DFT-PBEsol gives ScTe (scandium monotelluride) (space group Fm-3m) a volume of 24.4 Å³ per atom. In experiments on ScTe (P63/mmc), the volume is 24.71 Å³/atom (293 K, diffraction). WC predicts that Cs3As (tricesium arsenide) (space group P63/mmc) has a volume of 41.8 Å³ per atom. As measured, Cs3As (P63cm) has a volume of 46.77 Å³/atom (293 K, diffraction). DFT-PBEsol gives AgCoCuSn (space group Pmm2) a volume of 14.6 Å³ per atom. r2SCAN+rVV10 predicts that Y2ScBN4 (space group Cm) (remark: doubtful: it relaxed to a cell whose proportions differ from the given one's by over 8%) has a volume of 16.2 Å³ per atom. DFT (LDA) gives BeHgS2 (space group P63mc) a volume of 18.7 Å³ per atom. MACE-MPA-0 (machine-learned potential) predicts that AgNaSe (space group P4/nmm) ((001) plane strained biaxially by -1.5%) has a volume of 21.9 Å³ per atom. DFT-PBE gives ordered Hf0.75Zr0.25S2 (space group I-42m) a volume of 20.7 Å³ per atom. DFT-PBE predicts that ordered Mg0.4Zn0.6S0.8Se0.2 (space group R3m) has a volume of 22.0 Å³ per atom. DFT-PBE predicts that Hf3Si3W2 (space group P63/mcm) has a volume of 16.7 Å³ per atom. PET-MAD-S 1.6 (machine-learned potential) predicts that Ba2TiSnO6 (space group P4/mmm) (at 10 GPa) has a volume of 12.7 Å³ per atom. DFT-PBEsol predicts that Pt3PdSi4 (space group Pm) has a volume of 14.8 Å³ per atom. DFT-PBEsol gives ordered Sc0.25In0.25Al0.5N (space group I-4) ((001) plane strained biaxially by -1%) a volume of 12.4 Å³ per atom. DFT-PBE gives AlN3Ti4 MAX phase (uniaxial strain ∥ [11-20]: +1.2%) a volume of 11.5 Å³ per atom. In experiments on unstrained AlN3Ti4 (P63/mmc), the volume is 11.33 Å³/atom (diffraction). MACE-MPA-0 (machine-learned potential) gives O6SnTiZn2 (space group R3) a volume of 11.4 Å³ per atom. MACE-MPA-0 (machine-learned potential) gives HfTi3O8 (space group P-4m2) a volume of 10.6 Å³ per atom. GFN1-xTB (tight binding) gives rock-salt GaP (space group Fm-3m) a volume of 18.7 Å³ per atom. In experiments on GaP (F-43m), the volume is 20.24 Å³/atom (diffraction). PBE+D3(BJ) gives PtTe4V (space group P2/m) ((001) plane strained biaxially by -3%) a volume of 24.0 Å³ per atom. DFT-PBEsol predicts that Pb2ZrSnO6 (space group Amm2) has a volume of 14.1 Å³ per atom. DFT-PBEsol gives Au3InPd4 (space group P-3m1) a volume of 18.8 Å³ per atom. CHGNet 0.3.0 (machine-learned potential) gives ordered PbZr0.5Hf0.5O3 (space group Pmm2) (uniaxial strain ∥ [001]: +1.6%) a volume of 15.0 Å³ per atom. DFT-PBEsol predicts that Ti3C2 (space group P63/mmc) (at 8 GPa) has a volume of 11.5 Å³ per atom. DFT-PBEsol predicts that wurtzite zinc(II) sulfide (space group P63mc) has a volume of 19.2 Å³ per atom. When ZnS (P63mc) is measured, the volume is 19.81 Å³/atom (diffraction). DFT (LDA) gives ordered Hg0.75Zn0.25S0.5Se0.5 (space group Cm) a volume of 25.3 Å³ per atom. DFT-r2SCAN predicts that CoNiPdSi6 (space group Imm2) (uniaxial strain ∥ [010]: +1.6%) has a volume of 13.7 Å³ per atom.